Computed values

Task: estimate the r2SCAN+rVV10 result for RbVF6 (space group R-3m, #166).
Answer: crystallographic density Dx 3.49 g/cm^3, formation energy with respect to competing phases 5 meV per atom and cohesive energy of the solid 4.51 eV atom⁻¹

Q: What does DFT (PBEsol) give for NaMo2O4 (space group Pm, #6)?
A: The cell volume per atom is 11.9 Å³ per atom.

Q: What does HSE06 hybrid DFT give for SrCa(O2)2 (space group I-42d, #122)?
A: The magnetic moment is 0.00 μB/atom.

Task: estimate the HSE06 hybrid DFT result for Sr2CdBi2 (space group Cmc21, #36).
Answer: calculated Eg (direct) 0.46 eV

Task: estimate the r2SCAN meta-GGA result for Mn4Ni3Cu3Si2 (space group P-6m2, #187).
Answer: magnetic moment 0.00 μB/atom

Q: What does a learned potential, on a structure that the potential relaxed and DFT didn't give for Cs3CuO3 (space group P-62m, #189)?
A: The MLIP-relaxed volume (no DFT relaxation) is 23.84 Å³ per atom, the energy of formation ΔEf from a machine-learned interatomic potential at the geometry optimized with that potential rather than DFT is -1.105 eV atom⁻¹ and the ML-potential decomposition energy (negative if stable, structure relaxed by the potential and not by DFT) is 100 meV per atom.

Task: estimate the PBEsol+DMFT at 1200 K with a fixed double counting result for Fe3Co4Al (space group Im-3m) (double counting: fixed, kelvin: 1200).
Answer: magnetic-ion character at the poorer band edge in DMFT, set to 0 if gapless or if a wide band determines the gap 0.0 %

Task: estimate the r2SCAN+rVV10 result for Tl2SnS3 (space group C2/m, #12).
Answer: ΔEf -0.50 eV atom⁻¹

Task: estimate the r2SCAN meta-GGA result for Mn6O7 (space group P-1, #2).
Answer: cell volume per atom 10.9 Å³ per atom

Q: What does HSEsol give for Cs2AgBiCl6 (space group P4/mmm, #123)?
A: The ΔEf is -1.41 eV atom⁻¹.

Task: estimate the HSE06 hybrid DFT result for Ba3Mn2O8 (space group R-3m, #166).
Answer: calculated energy band gap 3.51 eV

Task: estimate the r2SCAN meta-GGA result for CsLiZnO2 (space group I-4m2, #119).
Answer: cell volume per atom 15.2 Å³ per atom

Task: estimate the r2SCAN meta-GGA result for WCrRe2B2 (space group Fmm2, #42).
Answer: K0 336 GPa

Q: What does DFT (PBE) give for SrSnN2 (space group R-3m, #166)?
A: The calculated energy band gap is 0.86 eV.

Q: What does r2SCAN meta-GGA give for Ca2Pd2In (space group P4/mbm, #127)?
A: The crystallographic density Dx is 6.00 g/cm^3, the formation energy with respect to competing phases is 59 meV per atom, the cohesive energy of the solid is 3.66 eV atom⁻¹ and the electronic density of states at the Fermi level N(EF) is 0.38 per eV per atom.

Q: What does r2SCAN meta-GGA give for Y5S7 (space group C2/m, #12)?
A: The ΔEf is -2.40 eV atom⁻¹.

Q: What does HSE06 hybrid DFT give for CsHSO4·H2O (space group P21)?
A: The calculated Eg (direct) is 7.34 eV.

Task: estimate the r2SCAN+rVV10 result for SrHgSn (space group P63/mmc).
Answer: G-modulus 26 GPa and E 65 GPa

Q: What does r2SCAN meta-GGA give for Sr2CrOsO6 (space group Fm-3m, #225)?
A: The G-modulus is 105 GPa and the E is 265 GPa.

Task: estimate the r2SCAN meta-GGA result for HgMn(SeCN)4 (space group I-4, #82).
Answer: crystallographic density Dx 3.54 g/cm^3, formation energy with respect to competing phases 329 meV per atom and cohesive energy of the solid 4.39 eV atom⁻¹

Task: estimate the DFT (PBE) result for CsSbF6 (space group P63mc, #186).
Answer: cell volume per atom 38.0 Å³ per atom
Experimentally, CsSbF6 (R-3) has a volume of 18.62 Å³/atom (diffraction).

Task: estimate the r2SCAN meta-GGA result for KTiTaO5 (space group C2/m, #12).
Answer: crystallographic density Dx 5.06 g/cm^3 and cohesive energy of the solid 6.52 eV atom⁻¹

Task: estimate the LAK result for BaCaSi (space group Pnma).
Answer: magnetic moment 0.00 μB/atom

Q: What does r2SCAN meta-GGA give for Sr2CaRhO6 (space group P21/c, #14)?
A: The ΔEf is -2.24 eV atom⁻¹.